PBEsol+D3(BJ) predicts that wurtzite gallium phosphide (P6_3mc, no. 186) has a calculated largest eigenvalue gap in the neighborhood of the Fermi level of 1.328 eV and a calculated HOMO-LUMO gap of 1.328 eV. Measurements on GaP (P63mc) find a band gap of 2.19 eV (nanostructure, film, 10 K, photoluminescence excitation).